{"formula": "MoWO6", "sg": "Pm, monoclinic", "case": "ultrathin sheet, 1 monolayer", "xc": "GGA-PBE", "theoretical smallest direct gap [eV]": 2.097}
{"formula": "TaAlO4", "sg": "Pbcn, orthorhombic", "xc": "GGA-PBEsol", "theoretical smallest direct gap [eV]": 3.314}
{"formula": "Bi2Te3", "sg": "R-3m, rhombohedral", "case": "ultrathin sheet, 1 monolayer", "experiment": "bulk Bi2Te3 (R-3m): smallest direct gap 0.18 eV", "xc": "HSE06@PBE", "theoretical smallest direct gap [eV]": 1.837}
{"formula": "(010) SnSi3 surface", "sg": "Fmm2, orthorhombic", "case": "14.5-Å-thick slab passivated with hydrogen", "xc": "HSE06@PBE", "theoretical smallest direct gap [eV]": 1.194}
{"formula": "(010) Al2Ga3As5 surface", "sg": "Cm, monoclinic", "case": "8.1 Å thin film", "experiment": "Al0.40Ga0.60As (alloy, F-43m): band gap 1.92 eV (film, 296 K, band-edge photoluminescence peak energy, composition by AES)", "xc": "PBE+D3", "theoretical smallest direct gap [eV]": 1.364}
{"formula": "Mg2AsI", "sg": "R3m", "case": "(11-20) surface, 11.2 Å film", "xc": "PW91", "theoretical smallest direct gap [eV]": 1.272}
{"formula": "(110) InRbS2 surface", "sg": "I-42d, tetragonal", "case": "10.4 Å thin film", "xc": "GGA-PBEsol", "theoretical smallest direct gap [eV]": 2.076}
{"formula": "gamma-GaSe", "sg": "R3m, rhombohedral", "case": "ultrathin sheet, 1 monolayer", "experiment": "GaSe (R3m): band gap 2.3 eV (film, doped, 3 layers, 77 K, Scanning tunnelling spectroscopy)", "xc": "HSE06@PBE", "theoretical smallest direct gap [eV]": 2.996}
{"formula": "(001) β-Ga2O3 surface", "sg": "C2/m, monoclinic", "case": "11.3 Å thin film", "experiment": "bulk Ga2O3 (β, C2/m): smallest direct gap 4.9 eV (ARPES)", "xc": "DFT-LDA", "theoretical smallest direct gap [eV]": 1.136}
{"formula": "(11-20) Zn4CdS5 surface", "sg": "R3m, rhombohedral", "case": "5.8 Å thin film", "experiment": "Zn4CdS5 (alloy, F-43m): band gap 3.25 eV (film, 190 nm, optical absorption)", "xc": "GGA-PBE", "theoretical smallest direct gap [eV]": 2.801}
{"formula": "ZnMgO2", "sg": "R-3m, rhombohedral", "experiment": "ZnMgO2 (alloy, P63mc): band gap 4.5 eV (film)", "xc": "PBE0@PBE", "theoretical smallest direct gap [eV]": 5.567}
{"formula": "TiO2", "sg": "Pnma, orthorhombic", "experiment": "TiO2 (anatase, I41/amd): smallest direct gap 3.5 eV", "xc": "PBE+U", "theoretical smallest direct gap [eV]": 3.134}